[r2SCAN+rVV10, from the Fermi surface] SbSe2 [P-3m1]: average plasma frequency = 3.77 eV
[r2SCAN+rVV10, from the Fermi surface] cubic Au1 In2 Li1 [Fm-3m, No. 225]: average plasma frequency = 7.45 eV
[r2SCAN, from the Fermi surface] tetragonal In1 Ni2 Ti2 [P4/mbm, No. 127]: average plasma frequency = 3.46 eV
[r2SCAN+rVV10, from the Fermi surface] monoclinic Bi3 Se6 Te1 [P21/m, No. 11]: average plasma frequency = 1.80 eV
[r2SCAN, from the Fermi surface] orthorhombic Mo1 N1 O1 [Pmn21, No. 31]: average plasma frequency = 3.21 eV
[r2SCAN, from the Fermi surface] AlB2-type MgB2 [P6/mmm]: average plasma frequency = 7.11 eV [observed: plasma energy 6.3 eV (roughly, along c, from the spectral weight below 1.7 eV, at room temperature, by ellipsometry and reflectivity, on a single crystal)]
[r2SCAN, from the Fermi surface] trigonal Ga2 Pt2 Zn1 [P-3m1, No. 164]: average plasma frequency = 6.64 eV
[r2SCAN+rVV10, from the Fermi surface] HfGeSi [Fdd2]: average plasma frequency = 5.97 eV